DFT results

MgCu2SiS4 (space group Pmn21), Cr substituting for Si, 1 in 4
functional: HSE06 hybrid DFT
remark: doubtful
calculated maximum bandgap in the neighbourhood of the Fermi energy: 1.285 eV
lab value: undoped MgCu2SiS4 (Pmn21): optical gap = 3.2 eV (at an unstated temperature, by diffuse reflectance)

tetragonal sodium magnesium aluminum sulfide (NaMg2AlS4) (space group I-42m)
functional: DSH
calculated maximum bandgap in the neighbourhood of the Fermi energy: 5.514 eV
calculated HOMO-LUMO energy gap ΔEHL: 5.514 eV